PBE gives CuAu-ordered InGaP2 (P-4m2, no. 115) a volume of 23.5 Å³ per atom. Experimentally, Ba2CaOsO6 (Fm-3m) at ambient pressure has a volume of 14.60 Å³/atom (diffraction). PBE gives cubic double perovskite Ba2CaOsO6 (at p = 6 GPa) a volume of 14.3 Å³ per atom. PBE predicts that Re5Ni10In4Sb (R-3m, no. 166) has a volume of 14.1 Å³ per atom. GFN1-xTB (tight binding) predicts that TiMoS2Se2 (P3m1) (+4.5% biaxial strain in the (0001) plane) (remark: doubtful: it relaxed to a cell whose proportions differ from the given one's by over 8%) has a volume of 20.1 Å³ per atom. LDA predicts that MgZnPt6O8 (Pm-3, no. 200) has a volume of 11.3 Å³ per atom. PBE predicts that Zn3Si2GeN6 (P31m, no. 157) (under uniaxial strain of +0.8% in the [11-20] direction) has a volume of 11.2 Å³ per atom. When unstrained CdS (F-43m) is measured, the volume is 24.81 Å³/atom (diffraction). Stillinger-Weber (force field) predicts that zinc-blende CdS (F-43m, no. 216) (under biaxial strain of -0.5% in the (110) plane) has a volume of 24.7 Å³ per atom. PBEsol gives CaMgAsCl (Pmm2) a volume of 23.6 Å³ per atom.